Simulation summary

Task: estimate the GGA-PBEsol result for trigonal WPdTe$_{3}$Se (space group P3m1).
Answer: crystal density 8.829 g cm⁻³, mean NN distance 2.649 Å, cell parameter a 3.689 Å, unit-cell parameter c 12.00 Å and W-site bond length averaged over the 6 nearest neighbours 2.747 Å

Q: What does r²SCAN+SOC give for cubic BiRuO$_{3}$ (space group Pm$\bar{3}$m)?
A: The total magnetic moment per atom is 0.3 Bohr magnetons per atom.

Task: estimate the MACE-MPA-0 (machine-learned potential) result for rhombohedral Mn$_{3}$GaVSe$_{8}$ (space group R3m) (-0.5% biaxial strain in the (0001) plane).
Answer: volume per atom 21 Å³/atom

Task: estimate the DFT-LDA result for orthorhombic CFN (space group Imm2).
Answer: volume per atom 14 Å³/atom

Task: estimate the r²SCAN result for hexagonal Na$_{6}$CrS$_{4}$ (space group P6$_{3}$mc) (spins ferromagnetic).
Answer: volume per atom 22 Å³/atom

Task: estimate the vdW-DF-cx result for monoclinic PdSBr (space group C2/m) (+1.5% biaxial strain in the (001) plane).
Answer: elastic strain energy 2.346 meV per atom and mean biaxial stress (tension positive) 1.122 GPa

Q: What does HSE give for cubic Ba$_{2}$CdSeO$_{6}$ (space group Fm$\bar{3}$m)?
A: The computed band gap is 1.8 eV.

Task: estimate the B1WC result for triclinic C$_{32}$H$_{22}$CuN$_{8}$O$_{4}$S$_{4}$ (space group P1).
Answer: maximum site-projected spin moment 0.393 Bohr magnetons

Task: estimate the GGA-PBEsol result for rhombohedral Ba$_{2}$MnB$_{2}$O$_{6}$ (space group R$\bar{3}$m) (remark: not the ground state).
Answer: ΔH$_{f}$ -2.6 eV/atom

Q: What does rev-vdW-DF2 give for tetragonal Ca$_{2}$Li$_{2}$STeF$_{2}$ (space group P4mm)?
A: The lowest photon energy hν with α ≥ 10 μm⁻¹ is 3.524 eV, the reflectance at 589 nm is 17.21 %, the 589 nm refractive index is 2.418, the extinction coefficient κ (λ = 589 nm) is 0.000, the 193 nm refractive index is 1.761 and the extinction coefficient κ (λ = 193 nm) is 1.773.

Task: estimate the HSE result for hexagonal CN (space group P6$_{3}$mc).
Answer: computed band gap 0.0 eV

Q: What does r²SCAN+rVV10 give for tetragonal PtRhNiAl$_{3}$ (space group P4mm) (+1.2% uniaxial strain along [110])?
A: The volume per atom is 13 Å³/atom.

Q: What does PET-OMat-S (machine-learned potential) give for rhombohedral AgCu$_{8}$In$_{3}$ (space group R3m)?
A: The VRH shear modulus G is 39.97 GPa, the modulus of elasticity (Hill average) is 106.3 GPa, the c$_{11}$ is 161.8 GPa, the c$_{12}$ is 78.73 GPa, the c$_{13}$ is 72.99 GPa and the c$_{33}$ is 161.8 GPa.

Q: What does GGA-PBEsol give for rhombohedral In$_{2}$Ga$_{2}$AsSb$_{3}$ (space group R$\bar{3}$m) (-0.75% uniaxial strain along [0001])?
A: The elastic strain energy is 0.090 meV per atom and the axial stress under uniaxial loading (tensile positive) is -0.227 GPa.

Q: What does HSE give for rhombohedral In$_{2}$Al$_{5}$Sb$_{6}$As (space group R3m) (-1.5% biaxial strain in the (0001) plane)?
A: The volume per atom is 29 Å³/atom.

Task: estimate the GGA-PBEsol result for InAl3N2As2 (space group Cm).
Answer: ΔH$_{f}$ -0.4 eV/atom

Task: estimate the rVV10 result for monoclinic C$_{7}$H$_{4}$BrNSe (space group P2$_{1}$).
Answer: electron effective mass m* 1.82 m_e

Task: estimate the r²SCAN+rVV10 result for tetragonal C$_{12}$H$_{36}$Br$_{2}$P$_{4}$Tc (space group I$\bar{4}$2m) (at 2 GPa).
Answer: DOS near E$_{F}$ (about ±0.4 eV) 0.051 states/eV per atom, electron spin polarization in an energy window around E$_{F}$ -99.05 % and maximum site-projected spin moment 0.810 Bohr magnetons

Task: estimate the PET-OMat-S (machine-learned potential) result for tetragonal Hf$_{2}$Ir$_{2}$Co$_{2}$InAl (space group P$\bar{4}$m2).
Answer: volume per atom 16 Å³/atom

Q: What does GGA-PBEsol give for tetragonal Ca$_{2}$MgPt$_{4}$Ge$_{3}$ (space group P$\bar{4}$m2)?
A: The ΔH$_{f}$ is -0.8 eV/atom.

Task: estimate the mBEEF result for tetragonal Cr$_{2}$N (dichromium nitride) (space group P4$_{2}$/mnm).
Answer: computed band gap 0.0 eV
Experimentally, Cr2N (P-31m) has a band gap of 0 eV (metallic, no gap).

Q: What does HSE06+D3 give for monoclinic C$_{10}$H$_{8}$I$_{2}$N$_{2}$Pt (space group C2/c) (at 0.5 GPa)?
A: The computed minimum direct energy gap is 2.557 eV.

Task: estimate the GGA-PBEsol result for cubic Cs$_{2}$PbHgCl$_{6}$ (space group Fm$\bar{3}$m).
Answer: electron effective mass m* 0.27 m_e

Q: What does BLYP give for hexagonal titanium diboride (+2.4% uniaxial strain along [11-20])?
A: The volume per atom is 9 Å³/atom.
Experiment gives unstrained TiB2 (P6/mmm) a volume of 8.55 Å³/atom (diffraction).